Calculated properties

compound & symmetry & system & theory & remark & result & experiment \\
\hline
Fr3IO & #194 & - & HSE06 & - & calculated widest band gap in the vicinity of the Fermi level 2.342 eV; calculated energy separation between the highest filled and lowest empty states 2.342 eV & - \\
CaN4Sr2W & #31 & neutral vacancy on the nitrogen sublattice (site 1 of 3), 32-atom cell & HSE06 & doubtful: the result may have an error that comes from the set-up or the analysis & largest single-site spin moment (m_max) 0.034 μ_B & - \\
C15 Pt2Yb & - & neutral vacancy on the ytterbium sublattice, 24-atom cell & r²SCAN & doubtful & average DOS within approximately ±0.4 eV of the Fermi level 4.511 states/eV per atom & - \\
Cs2GeSe3 & C2/m & - & DD-RSH-CAM & - & calculated widest band gap in the vicinity of the Fermi level 3.835 eV; calculated energy separation between the highest filled and lowest empty states 3.835 eV & - \\
Sr2PtCu3Ge4 & C222 & Bi substituting for Ge (site 3 of 3), 1 in 12 & HSE06 & - & average DOS within approximately ±0.4 eV of the Fermi level 0.340 states/eV per atom & - \\
LiZrRhSn & F-43m & (110) surface, 4.5 Å film & HISS+SOC & - & ionisation energy 3.2 eV & - \\
Ba2LaO6Ta & #148 & substitutional actinium impurity at the barium site, 1 in 8 & r²SCAN & - & ΔE_sub 0.8 eV & - \\
Pd12V & #204 & substitutional gold impurity at the palladium site, 1 in 24 & SevenNet-0 (machine-learned potential) & - & ΔE_sub -0.1 eV & - \\
CuNi2Pt2Ru3 & #107 & - & MACE-MPA-0 (machine-learned potential) & - & shear sound speed (polycrystalline) 2.740 km s⁻¹; Debye temperature Θ_D from the average sound velocity 383.7 K & - \\
Ga2MnO4(010) slab & #12 & 7.5 Å film & GGA-PBEsol & not the ground state & ionisation energy 4.2 eV & - \\
MoVS2Se2 & P-6m2 & neutral Mo-on-Se antisite, 24-atom cell & rVV10 & - & average DOS within approximately ±0.4 eV of the Fermi level 0.512 states/eV per atom; spin polarization ratio near the Fermi energy 0.58 %; cell spin magnetic moment 2.076 μ_B; largest single-site spin moment (m_max) 1.562 μ_B & - \\
β-GaNaO2(010) slab & - & 7.2 Å film & HSE03 & - & calculated lowest direct bandgap 3.805 eV & - \\
SeTe & #19 & - & HSE06 & doubtful & average DOS within approximately ±0.4 eV of the Fermi level 0.332 states/eV per atom & - \\
half-Heusler PtSbTm & - & - & HSE06 & - & magnetic moment 0.6 Bohr magnetons per atom & - \\
F6SrTe & #12 & - & GGA-PBEsol & - & volume per atom 22 Å³ per atom & - \\
AlLuNb2O8 & #1 & neutral vacancy on the niobium sublattice (5-fold site), 36-atom cell & r²SCAN & - & cell spin magnetic moment 5 μ_B; largest single-site spin moment (m_max) 1.308 μ_B & - \\
Co3FeTa4V4 & #89 & - & GGA-PBEsol & - & average DOS within approximately ±0.4 eV of the Fermi level 1.160 states/eV per atom; mixing energy relative to TaVCo and TaVFe in the P4/nbm structure -0.652 meV per atom & - \\
BMg2Ni3 & #166 & neutral boron-on-nickel antisite, 24-atom cell & HISS & - & average DOS within approximately ±0.4 eV of the Fermi level 0.246 states/eV per atom & - \\
ordered InP0.5As0.5(010) slab & #8 & 6.3 Å film & r²SCAN & - & surface energy σ 0.7 J/m2 & - \\
Ga4Rh5Ti & #123 & - & GGA-PBEsol & - & formation energy per atom -0.7 eV/atom & - \\
InMnGaF6 & P312 & - & HISS & - & calculated E_gap 5.1 eV & - \\
MgLaCuAs2 & P3m1 & - & HSE06 & - & calculated E_gap 1.0 eV & - \\
ZnTe & P63mc & - & GGA-PBEsol & - & volume per atom 28 Å³ per atom & ZnTe (F-43m): volume = 28.08 Å³/atom (diffraction) \\
BaMg2O8P2 & #148 & substitutional arsenic impurity at the phosphorus site, 25% As & HSE06 & - & a-axis length 4.883 Å; lattice constant c 23.61 Å; average distance from the impurity site to the 4 nearest atoms 1.683 Å; change in average atomic volume 2.139 % & - \\